Computed values

r2SCAN+rVV10 predicts that tetragonal dimanganese antimonide (space group P4/nmm) has a ΔHf of -0.18 eV atom⁻¹. Measurements on it find a formation enthalpy of -7.8 kcal/mol, or -0.113 eV/atom (298 K).
r2SCAN+rVV10 gives Be4 C3 W1 (space group P63/mmc) a net magnetization of 0.00 Bohr magnetons per atom.
r2SCAN+rVV10 predicts that As3 Rb1 Zn4 (space group P-6m2) has a cell volume per atom of 22.4 Å^3/atom. Measurements on As3 Rb1 Zn4 (P4/mmm) find a volume of 22.52 Å³/atom (200 K, diffraction).
r2SCAN gives Al2 Mn2 Ni1 (space group I4/mmm) a mass density of 5.82 g/cm^3, an energy of cohesion of 4.04 eV atom⁻¹ and a total density of states (TDOS) at EF of 0.52 per eV per atom.
r2SCAN gives B2 YCd (space group Pm-3m) a cell volume per atom of 26.1 Å^3/atom. As measured, it has a volume of 25.72 Å³/atom (diffraction).
HSE06 gives double perovskite La2NiRuO6 a largest local moment of 1.71 μB, a saturation magnetisation μ_0M_s of 0.38 T and a lowest energy among non-FM spin configurations, referenced to FM of 5 meV per magnetic atom.
PBE predicts that Ag1 Cs3 S1 (space group Pm-3m) has a mass density of 2.94 g/cm^3, an energy above the lowest-energy combination of other phases of 103 meV atom⁻¹ and an energy of cohesion of 2.06 eV atom⁻¹.
r2SCAN predicts that Ba2 I2 O2 Zn1 (space group C2/m) has a ΔHf of -2.22 eV atom⁻¹.
r2SCAN+rVV10 predicts that Ir2 Pb1 Se3 (space group P21) has a shear elastic modulus of 73 GPa and a Young's modulus (Y) of 186 GPa.
r2SCAN gives Cu1 Te2 Y1 (space group P-3m1) a ΔHf of -1.03 eV atom⁻¹.
HSE06 gives Sr3BrCl5 (space group P3m1) a ΔHf of -2.61 eV atom⁻¹.
r2SCAN gives Mn1 Nb1 W8 (space group R3m) (spin polarization neglected) a bulk elastic modulus of 297 GPa.
r2SCAN predicts that Bi3 Cu1 Sm5 (space group P63/mcm) (remark: 4f moments left out; the magnetic order is undecided) has a net magnetization of 0.04 Bohr magnetons per atom.
r2SCANh predicts that As1 N1 O1 Th2 (space group P3m1) has a ΔHf of -2.59 eV atom⁻¹.
an independent-particle absorption spectrum with spin-orbit coupling (r2SCAN, with HSE06's shift) gives Bi2CuO2Br3 (space group Cmcm) (gap: HSE06, wavelength: 589, thickness: 500) a calculated absorption onset relative to the band gap with spin–orbit coupling of 1.27 eV, an index of refraction at λ = 589 nm with spin–orbit interaction of 2.58 and a double refraction at a wavelength of 589 nm with spin-orbit effects included of 0.154.
r2SCAN predicts that MgMn4O8 (space group Cm) has a largest local moment of 3.94 μB, a saturation magnetisation μ_0M_s of 0.00 T and a lowest energy among non-FM spin configurations, referenced to FM of -29 meV per magnetic atom.